Compound & Symmetry & System & Theory & Remark & Result & experimental value \\
\hline
ilmenite magnesium metastannate & - & - & HSE06 & - & calculated VBM–CBM gap 4.55 eV & MgSnO3 (phase not stated): optical gap 3.38 eV (film, direct allowed, spray-deposited from 1:1 Mg:Sn solution, annealed at 500 C, Tauc plot) \\
half-Heusler SnInLi(210) slab & - & - & r2SCAN & - & workfunction 3.88 eV & - \\
V3TaO10 & P4, tetragonal & - & r2SCAN & - & ρ 4.67 g/cm³; decomposition energy (negative if stable) 26 meV per atom; E_coh 6.23 eV per atom & - \\
Ti2Cu3LiO6 & C2/m, monoclinic & - & r2SCAN & - & electron self-trapping energy 0.10 eV; separation between the self-trapped electron level and the bottom of the conduction band 0.53 eV & - \\
KSb5S8 & Pc & - & r2SCAN+rVV10 & - & volume per atom 25.8 Å³ per atom & - \\
pyrochlore lead pyrotantalate & Fd-3m, cubic & - & HSE06 & - & calculated minimum direct energy gap 2.65 eV & - \\
AlAu6Li5 & P2/m, monoclinic & - & r2SCAN & - & magnetization M 0.00 Bohr magnetons per atom & - \\
MnSb2O6 & P321 & - & r2SCAN+U & the magnetic order is undecided & magnetization M 0.19 Bohr magnetons per atom & saturation moment per atom 0.5444 μB (trigonal chiral layered, powder, in a saturating field, 2.4 K, pulsed-field magnetisation) \\
Co2Ta3Hf(111) slab & Fmm2, orthorhombic & spin polarization neglected & r2SCAN & - & γ_surf 2.64 J/m^2 & - \\
Gd3Be2AlO8 & P21/c & - & r2SCAN & the magnetic order is undecided & maximum local moment m_max 6.86 μB; spontaneous magnetization 0.00 T; energy gain of the FM state over the most stable alternative spin configuration -2 meV per magnetic atom & - \\
Cs2HgCd2Te4 & Ibam & (001) surface & r2SCAN+rVV10 & - & ionisation energy 3.07 eV & - \\
In3P6N13 & R3m, rhombohedral & - & r2SCAN & - & incompressibility 144 GPa & - \\